DFT results

Experiment gives GaSe0.5S0.5 (alloy, layered hexagonal, P63/mmc) a highest zone-centre phonon of 340 cm⁻¹ (Raman spectroscopy). Calculations on Ga2SeS in #160 with PBEsol+D3(BJ) (remark: without LO-TO splitting) yield a highest Γ-point phonon frequency of 340 cm-1.

With EAM (force field), we obtain for purple gold (Al2Au) (remark: without LO-TO splitting) a highest Γ-point phonon frequency of 191 cm-1.

With DFT (PBEsol), we obtain for alpha-Mg3Sb2 (remark: without LO-TO splitting) a highest Γ-point phonon frequency of 246 cm-1.

With GFN1-xTB (tight binding), we obtain for PbGeSi6 in #156 (remark: without LO-TO splitting) a highest Γ-point phonon frequency of 446 cm-1.

Calculations on TaSiC2 in #156 with DFT (PBEsol) (remark: without LO-TO splitting) yield a highest Γ-point phonon frequency of 731 cm-1.

With PET-MAD-S 1.6 (machine-learned potential), we obtain for In2GaAs2Sb in #107 (remark: without LO-TO splitting) a highest Γ-point phonon frequency of 178 cm-1.

Calculations on Ag3BiSe3 in #161 with PET-OMat-S+D3(BJ) (machine-learned potential) (remark: without LO-TO splitting) yield a highest Γ-point phonon frequency of 204 cm-1.

Calculations on TaNbC2 in P-3m1 with DFT (PBE) (remark: without LO-TO splitting) yield a highest Γ-point phonon frequency of 608 cm-1.

With DFT (PBEsol), we obtain for B2PN in #115 (-2.4% biaxial strain in the (001) plane, other dimensions held) (remark: without LO-TO splitting) a highest Γ-point phonon frequency of 952 cm-1.

With DFT-LDA, we obtain for stannite Cu2HgSiTe4 in #121 (remark: without LO-TO splitting) a highest Γ-point phonon frequency of 356 cm-1.

Experimentally, InN (F-43m) has a highest zone-centre phonon of 457 cm⁻¹ (film, Raman scattering). With PET-OMat-S (machine-learned potential), we obtain for InN in F-43m (-2% biaxial strain in the (001) plane) (remark: without LO-TO splitting) a highest Γ-point phonon frequency of 457 cm-1.

With DFT (PBE), we obtain for CsInHf2O6 in #123 (remark: without LO-TO splitting) a highest Γ-point phonon frequency of 837 cm-1.

With SevenNet-l3i5 (machine-learned potential), we obtain for LuYO3 in #156 (remark: without LO-TO splitting) a highest Γ-point phonon frequency of 502 cm-1.

With SevenNet-l3i5 (machine-learned potential), we obtain for Ag2GaAlO4 in #12 (remark: without LO-TO splitting) a highest Γ-point phonon frequency of 595 cm-1.

Calculations on CdZnSe2 in #160 with r2SCAN meta-GGA (remark: without LO-TO splitting) yield a highest Γ-point phonon frequency of 227 cm-1.

Calculations on Sn5C3 in P-43m with r2SCAN meta-GGA (remark: without LO-TO splitting) yield a highest Γ-point phonon frequency of 480 cm-1.

With DFT (PBEsol), we obtain for BeGeP2 in I-42d (-1.5% uniaxial strain along [001]) (remark: without LO-TO splitting) a highest Γ-point phonon frequency of 622 cm-1.

With PET-MAD-S 1.6 (machine-learned potential), we obtain for Ge2SSe3 in C2 (+0.8% uniaxial strain along [001]) (remark: without LO-TO splitting) a highest Γ-point phonon frequency of 357 cm-1.

With PET-OMat-S (machine-learned potential), we obtain for NbTiSi4 in Amm2 (remark: without LO-TO splitting) a highest Γ-point phonon frequency of 437 cm-1.

With DFT (PBE), we obtain for HfGeO4 in #65 (on the lattice of HfSiO4) (remark: without LO-TO splitting) a highest Γ-point phonon frequency of 879 cm-1.

Calculations on C3Si in #115 (+2% biaxial strain in the (001) plane, other dimensions held) with DFT (PBEsol) (remark: without LO-TO splitting) yield a highest Γ-point phonon frequency of 1020 cm-1.

With PET-OMAD-S (machine-learned potential), we obtain for B2 NiAl (-2% uniaxial strain along [111]) (remark: without LO-TO splitting) a highest Γ-point phonon frequency of 329 cm-1.

With r2SCAN meta-GGA, we obtain for Zr2InN2 in #139 (at 2 GPa) (remark: without LO-TO splitting) a highest Γ-point phonon frequency of 584 cm-1.

Calculations on ZrWSe5 in I4mm with PET-OMat-S (machine-learned potential) (remark: without LO-TO splitting) yield a highest Γ-point phonon frequency of 301 cm-1.